Simulation summary

Q: What does PBE+D3(BJ) give for SnO (Pmn21)?
A: The V/N is 18.5 Å³ per atom.
Measurements on SnO (P4/nmm) find a volume of 17.48 Å³/atom (diffraction).

Task: estimate the GGA-PBEsol result for kesterite Cu2ZnSnSe4 (I-4) (-2.25% uniaxial strain along [001]).
Answer: V/N 23.3 Å³ per atom
As measured, unstrained Cu2ZnSnSe4 (I-42m) has a volume of 22.93 Å³/atom (diffraction).

Task: estimate the PET-OMat-S (machine-learned potential) result for NiAl7 (P-6m2).
Answer: V/N 15.5 Å³ per atom

Task: estimate the DFT-LDA result for MoRuSi (F-43m).
Answer: V/N 15.6 Å³ per atom

Q: What does GGA-PBEsol give for chalcopyrite CuAlSe2?
A: The V/N is 21.3 Å³ per atom.
As measured, it has a volume of 21.54 Å³/atom (diffraction).

Q: What does WC give for K2CoNiF6 (P4/mmm) (remark: doubtful: a missing or small moment may come from starting with too little spin, or none)?
A: The V/N is 12.4 Å³ per atom.

Task: estimate the GGA-PBE result for BaTiTe3 (P63/mmc) (+1% biaxial strain parallel to (0001)).
Answer: V/N 32.8 Å³ per atom

Task: estimate the GGA-PBE result for Cu2TlSe2 (I4/mmm).
Answer: V/N 21.9 Å³ per atom

Task: estimate the GGA-PBEsol result for Pd2TeSe3 (P21) (-0.5% [001] uniaxial strain).
Answer: V/N 20.4 Å³ per atom

Q: What does GGA-PBEsol give for wurtzite ZnTe (P63mc)?
A: The V/N is 28.0 Å³ per atom.
When it is measured, the volume is 27.59 Å³/atom (diffraction).

Q: What does rev-vdW-DF2 give for GeSi3C3Sn (P3m1) (under 4 GPa)?
A: The V/N is 13.8 Å³ per atom.

Q: What does GGA-PBEsol give for SiC (R3m)?
A: The V/N is 10.5 Å³ per atom.
Measurements on SiC (P3m1) find a volume of 10.34 Å³/atom (diffraction).

Task: estimate the GGA-PBE result for Au2Ni3Sn2 (Cm) (-2.4% [010] uniaxial strain).
Answer: V/N 16.9 Å³ per atom

Q: What does GGA-PBEsol give for α-GaN (-2% [0001] uniaxial strain)?
A: The V/N is 11.2 Å³ per atom.
In the lab, unstrained GaN (P63mc) shows a volume of 11.52 Å³/atom (diffraction).

Q: What does GGA-PBE give for Ge3SnO8 (C2/m)?
A: The V/N is 10.4 Å³ per atom.

Task: estimate the r²SCAN result for Hf2TiMoC4 (C2/m) (-1.5% [010] uniaxial strain).
Answer: V/N 11.2 Å³ per atom